CaAu6Zn6 in P6/mmm / DFT-r2SCAN / R at λ = 450 nm: 70 % / R at λ = 550 nm: 73 % / R at λ = 633 nm: 77 % / R at λ = 650 nm: 77 %
Ba8RhIn2 in C2/m / DFT-r2SCAN / N(EF): 0.69 per eV per atom
Rb2SrPuO6 in Fm-3m, cubic / DFT-r2SCAN / EFG Vzz (Rb): 0.00 ×10²¹ V/m² / EFG Vzz (Sr): 0.00 ×10²¹ V/m² / EFG Vzz (Pu): 0.00 ×10²¹ V/m² / EFG Vzz (O): 5.08 ×10²¹ V/m² / electric field gradient asymmetry η at the oxygen nucleus: 0.00 / modulus of the oxygen nuclear quadrupole coupling e²Qq/h: 3.15 MHz
K3TmSi2O7 in P6_3/mcm, hexagonal / DFT-r2SCAN / volume: 15.1 Å³ per atom [experimental value: volume 15.24 Å³/atom (diffraction)]